Simulation summary

Formula & lab value & Theory & Mean atomic volume [Å³/atom] \\
\hline
MnP-type NiSi & volume 12.09 Å³/atom (diffraction) & MACE-MPA-0 (machine-learned potential) & 12.1 \\